Calculated properties

CsRbMgI4 [Cmmm, orthorhombic] / PET-MAD-S 1.6 (machine-learned potential) / highest zone-centre vibration of the computed cell: 211.9 cm⁻¹ / energy relative to the I4mm order: 0.079 meV/atom
La2CdO4 [Cmce, orthorhombic] / SevenNet-0 (machine-learned potential) / highest zone-centre vibration of the computed cell: 533.6 cm⁻¹
KRbLiHgF6 [P4_2/mmc, tetragonal] / SevenNet-0 (machine-learned potential) / highest zone-centre vibration of the computed cell: 377.3 cm⁻¹ / energy relative to the F-43m order: -1.003 meV/atom
Y2ScGaN4 [C2, monoclinic] / MACE-MPA-0 (machine-learned potential) / highest zone-centre vibration of the computed cell: 582.4 cm⁻¹ / energy relative to the Pmm2 order: 8.084 meV/atom
Sn3SSeTe [C2, monoclinic], 71% unlike-species pairs, C2 ordering / PET-OMAD-S (machine-learned potential) (remark: doubtful) / highest zone-centre vibration of the computed cell: 159.5 cm⁻¹ / energy relative to the Imm2 order: -2.218 meV/atom
L12 lanthanum tristannide / PET-OMat-S (machine-learned potential) / highest zone-centre vibration of the computed cell: 133.7 cm⁻¹
copper(II) hexafluorozirconate (CuZrF6) [P2/c, monoclinic] / SevenNet-l3i5 (machine-learned potential) / highest zone-centre vibration of the computed cell: 628.0 cm⁻¹ / energy relative to the P-1 order: 47.06 meV/atom
Rb2I3BrF2 [Amm2], Amm2 order with 0% unlike pairs / PET-MAD-S 1.6+D3(BJ) (machine-learned potential) (remark: doubtful) / highest zone-centre vibration of the computed cell: 305.6 cm⁻¹ / energy relative to the I4mm order: 17.54 meV/atom
Tl2MnSiS4 [I-42m, tetragonal] / PBEsol / highest zone-centre vibration of the computed cell: 499.8 cm⁻¹ / largest spin moment on one atom: 4.136 μB
MnO [R-3m], -3.6% biaxial strain in the (0001) plane / PBEsol / highest zone-centre vibration of the computed cell: 443.7 cm⁻¹ / largest spin moment on one atom: 3.949 μB / energy relative to the unstrained cell: 23.74 meV/atom [measured: unstrained MnO (R-3m): ordered moment 4.61 μB (for Mn, 2 K, neutron powder diffraction)]
Sn2CrTe2F2 [P-4m2] / SevenNet-l3i5 (machine-learned potential) (remark: not the ground state) / highest zone-centre vibration of the computed cell: 208.5 cm⁻¹
cubic BZO [Pm-3m, cubic], initial space group P4/mbm / PBEsol / highest zone-centre vibration of the computed cell: 770.8 cm⁻¹ / energy relative to the I4/mcm structure: 1.29 meV/atom
CuIr7 [Fm-3m, cubic] / PBEsol / highest zone-centre vibration of the computed cell: 214.4 cm⁻¹ / Poisson's ratio (Hill average): 0.279 / longitudinal speed of sound in a polycrystal: 5.329 km/s / transverse speed of sound in a polycrystal: 2.950 km/s / elastic Debye temperature: 407.7 K
LaBiAl2O6 [Imm2, orthorhombic] / MACE-MPA-0 (machine-learned potential) / highest zone-centre vibration of the computed cell: 721.6 cm⁻¹
AuZnAs [P-43m] / MACE-MPA-0 (machine-learned potential) / highest zone-centre vibration of the computed cell: 151.9 cm⁻¹ / energy relative to the F-43m order: 31.32 meV/atom
PuSn2 [Cmmm] / PET-OMat-S (machine-learned potential) (remark: doubtful: it relaxed to a cell whose proportions differ from the given one's by over 8%) / highest zone-centre vibration of the computed cell: 123.0 cm⁻¹
SrPbHf2O6 [Pmma], Pmma order with 67% unlike pairs / MACE-MPA-0 (machine-learned potential) / highest zone-centre vibration of the computed cell: 765.4 cm⁻¹ / energy relative to the Imm2 order: 6.083 meV/atom
Cs2CdSnTeSe3 [P2_1, monoclinic] / SevenNet-l3i5 (machine-learned potential) / highest zone-centre vibration of the computed cell: 207.1 cm⁻¹ / energy relative to the Cm order: -3.178 meV/atom
UGe3 [Pm-3m, cubic] / MACE-MPA-0 (machine-learned potential) / highest zone-centre vibration of the computed cell: 192.9 cm⁻¹
MgFeO2 [Pmmm] / SevenNet-l3i5 (machine-learned potential) (remark: doubtful) / highest zone-centre vibration of the computed cell: 492.4 cm⁻¹
BaMoAsO6 [P-31m, trigonal] / PET-OMat-S (machine-learned potential) / highest zone-centre vibration of the computed cell: 766.3 cm⁻¹ / energy relative to the P312 order: 34.33 meV/atom
rutile titania / r2SCAN / highest zone-centre vibration of the computed cell: 811.6 cm⁻¹
Ag2GeSiTe4 [Ama2, orthorhombic] / MACE-MPA-0 (machine-learned potential) / highest zone-centre vibration of the computed cell: 297.9 cm⁻¹ / energy relative to the Fmm2 order: 16.32 meV/atom
MgCu2SiS2TeSe [Cc, monoclinic] / PET-OMat-S (machine-learned potential) / highest zone-centre vibration of the computed cell: 388.9 cm⁻¹ / energy relative to the Cm order with 67% unlike pairs: 121.3 meV/atom